Formula & Space group & System & Theory & Remark & Result & measured \\
\hline
ordered In0.8Ga0.2As0.6Sb0.4 & R3m, #160 & (11-20) facet, t_film = 4.4 Å & HSE & - & VBM depth below vacuum 5.41 eV & - \\
AuTlBr4 & C2/m & - & rVV10 & - & frequency of the lowest Γ-point optical mode (negative values denote imaginary frequencies) 34.94 cm^-1 & - \\
BiSr5As2 & Fmmm, #69 & - & r²SCAN+rVV10 & - & D(E) averaged from about 0.4 eV below to about 0.4 eV above EF 0.290 states/eV per atom & - \\
Pd6ScMg & P4/mmm, #123 & - & MACE-MPA-0 (machine-learned potential) & - & volume 16.2 A^3/atom & - \\
BaSrPBr & R3m & (11-20) surface, 6.8 Å film & HSE & - & VBM depth below vacuum 3.32 eV & - \\
V2ZnN & R-3m & - & PET-OMat-S (machine-learned potential) & - & incompressibility 140 GPa & - \\
InScS3 & - & neutral vacant sulfur site (next to 2 In and 1 Sc) in a sheet, supercell of 20 atoms & HSE & - & thickness excluding van der Waals radii 7.344 angstrom; average displacement of first-nearest-neighbor atoms away from the defect site -0.124 angstrom; maximum host-atom displacement 0.376 angstrom & - \\
β-tellurium trioxide & - & tellurium-site tungsten, sublattice concentration 1/8 & LDA & - & calculated largest gap near EF 1.701 eV; calculated HOMO-LUMO gap 1.701 eV & undoped TeO3 (VF3-type rhombohedral (phase I, beta-TeO3), R-3c): band gap = 3.25 eV (powder) \\
Cu5Zr & P6/mmm, #191 & - & r²SCAN & - & D(E) averaged from about 0.4 eV below to about 0.4 eV above EF 0.669 states/eV per atom & - \\
Nb3Ti2N5 & C2/m, #12 & (100) facet, t_film = 10.2 Å & HSE & - & electron work function 3.12 eV & - \\
Ni4Te3SO4 & I4mm, #107 & - & AM05 & - & calculated band gap Eg 0.00 eV & - \\
V3BC & Cmcm, #63 & - & MVS & - & calculated band gap Eg 0.00 eV & - \\
ZnNb2Hf2 & I4/mmm, #139 & (110) facet, t_film = 4.7 Å & r²SCAN & - & specific surface energy 1.99 J/m² & - \\
Al5PdZr & P4/mmm, #123 & - & HSEsol & - & D(E) averaged from about 0.4 eV below to about 0.4 eV above EF 0.315 states/eV per atom & - \\
BiInMg2 & Pmmn, #59 & (100) facet, t_film = 8.0 Å & LDA & doubtful: it includes the strain energy of another functional's geometry & specific surface energy 0.42 J/m² & - \\
CoSr3C3N3 & P6_3/m, #176 & (0001) facet, t_film = 10.7 Å & HSE & - & mean nearest-neighbour (NN) spacing 1.683 angstrom; film thickness measured between the outermost atomic centers 8.207 angstrom; shortest interatomic contact 1.229 angstrom & - \\
aluminium niobate & I4_1md, #109 & - & r²SCAN & - & electron band mass 2.00 m_0 & - \\
Cu9Ag & Cmmm, #65 & (100) facet, t_film = 5.5 Å & GGA-PBEsol & - & calculated band gap Eg 0.00 eV & - \\
BiSnZnSb & Cc, #9 & - & GGA-PBEsol & - & D(E) averaged from about 0.4 eV below to about 0.4 eV above EF 0.097 states/eV per atom & - \\
α-silicon nitride & - & silicon-site rhenium (site 1 of 2), sublattice concentration 1/12 & BLYP & - & net magnetic moment of the simulation cell (spin only) 1 μB; maximum local spin moment 0.370 μB & - \\
Al2PAs & R-3m & (11-20) surface, 3.6 Å film & LDA & - & VBM depth below vacuum 4.78 eV & - \\
ZnAgHf & P-62m, #189 & - & MACE-MPA-0 (machine-learned potential) & - & arithmetic mean of the Voigt and Reuss shear moduli 41.54 GPa; aggregate Young's modulus Y (VRH) 110.8 GPa; stiffness matrix element C11 180.1 GPa; stiffness matrix element C12 89.41 GPa; stiffness matrix element C13 83.90 GPa; stiffness matrix element C33 135.1 GPa & - \\
LiNbO3-type ZnGeO3 & R3c & Te substituting for Zn, 1 in 8 & HSE & - & calculated largest gap near EF 2.120 eV; calculated HOMO-LUMO gap 2.120 eV & - \\
AlY3N & Pm-3m, #221 & aluminum-site tin, sublattice concentration 1/8 & GGA-PBEsol & - & D(E) averaged from about 0.4 eV below to about 0.4 eV above EF 0.410 states/eV per atom & - \\
Pt2ZrS2Se4 & P3m1, #156 & - & r²SCAN+D3(BJ) & - & a-axis length 3.688 angstrom; c 16.50 angstrom & - \\
A15 AuTa3 & Pm-3n, #223 & gold-site sodium, sublattice concentration 1/8 & r²SCAN & - & a-axis length 5.216 angstrom; average bond length at the dopant site (12 nearest neighbors) 2.908 angstrom; volume change per atom 0.317 % & - \\
ErPd2Sn & - & (110) film, about 9 Å thick, with Li for the outermost Er & r²SCAN & doubtful & D(E) averaged from about 0.2 eV below to about 0.2 eV above EF 0.678 states/eV per atom; near-EF spin polarization -41.33 % & - \\
Ca8Bi5S & I-4 & - & TM & - & D(E) averaged from about 0.4 eV below to about 0.4 eV above EF 0.422 states/eV per atom & - \\
ZrSeHI & R3m, #160 & - & LDA (VWN) & - & calculated band gap Eg 1.40 eV & - \\
MgLiCl2Br & P2_1/m, #11 & (010) facet, t_film = 11.3 Å & GGA-PBEsol & - & specific surface energy 0.26 J/m² & - \\
CaMg2Rh & Pnma & (010) surface, 11.7 Å film & optPBE-vdW & doubtful: it includes the strain energy of another functional's geometry & specific surface energy 0.85 J/m² & - \\
BaH5O3Br & P4/nmm & Cl substituting for O (1-fold site), 1 in 12 & TASK & - & calculated largest gap near EF 6.627 eV; calculated HOMO-LUMO gap 0.000 eV & - \\